Calculated properties

| formula | symmetry | system | theory | remark | result | experiment |
|---|---|---|---|---|---|---|
| C4H12Cl2CoN20 | P4nc | at 8 GPa | r2SCAN+rVV10 | - | largest spin moment on one atom 0.873 μB | - |
| Zr3Se2 | I4/mmm | - | sX-LDA | - | calculated band gap 0.00 eV | - |
| Rh2ZnPtBi8 intermetallic | #139 | - | hybrid DFT (HSE06) | - | calculated band gap 0.00 eV | - |
| ZrNi2In5 intermetallic | #139 | under biaxial strain of +0.5% in the (001) plane | vdW-DF2 | - | density of states within about 0.2 eV of the Fermi level 0.453 states/eV per atom; energy relative to the unstrained cell 0.283 meV/atom; mean in-plane stress, positive in tension 0.452 GPa | - |
| cubic strontium titanate | #221 | - | evGW@r2SCAN | - | calculated smallest direct gap 4.653 eV | smallest direct gap 3.75 eV (perovskite, ellipsometry) |
| CoAuCu3In intermetallic | #156 | in the PdAuCu3In lattice | DFT (PBEsol) | - | calculated band gap 0.00 eV | - |
| orthorhombic AgCNS | Pnnm | +3% biaxial strain in the (001) plane, other dimensions held | HSE06+BSE | - | refractive index at 589 nm with excitons 2.103 | - |
| magnesium cadmium mercury selenide (Mg2CdHgSe4) | #121 | - | PET-OMAD-S (machine-learned potential) | without LO-TO splitting | highest zone-center phonon frequency 272 cm⁻¹ | - |